Calculations on SrCa2F6 (strontium calcium fluoride) (P-3m1) ((0001) in-plane biaxial strain of -1.2%) with GGA-PBE yield an atomic volume of 14.8 Å3/atom. Calculations on SnSi5 (tin silicide) (P21/m) ((001) in-plane biaxial strain of -2%) with DFT-LDA yield an atomic volume of 21.3 Å3/atom. With SevenNet-0 (machine-learned potential), we obtain for Na3OI (Pm-3m) an atomic volume of 21.2 Å3/atom. With r2SCAN+D3(BJ), we obtain for ordered NbS1.25Se0.75 (P3m1) ((0001) in-plane biaxial strain of +3%) an atomic volume of 21.4 Å3/atom. With GGA-PBE, we obtain for VGeO4 (Cmmm) an atomic volume of 9.9 Å3/atom. When CuF2 (P21/c) is measured, the volume is 11.57 Å³/atom (diffraction). With rVV10, we obtain for copper(II) fluoride (Pbca) an atomic volume of 11.4 Å3/atom. Experiment gives unstrained GaN (P63mc) a volume of 11.52 Å³/atom (diffraction). With vdW-DF-cx, we obtain for hexagonal gallium nitride (uniaxial [11-20] strain of +1%) an atomic volume of 11.7 Å3/atom. When Ag (Fm-3m) is measured, the volume is 17.06 Å³/atom (diffraction). With r²SCAN, we obtain for silver (Fm-3m) an atomic volume of 17.3 Å3/atom.